Computed values

Q: What does SevenNet-0 (machine-learned potential) give for Lu2Si2O7 (P21/c)?
A: The mean atomic volume is 12.6 Å3/atom.
In experiments on Lu2Si2O7 (C2/m), the volume is 12.51 Å³/atom (293 K, diffraction).

Task: estimate the r2SCAN result for LaYIn2S6 (Pmn21).
Answer: mean atomic volume 22.9 Å3/atom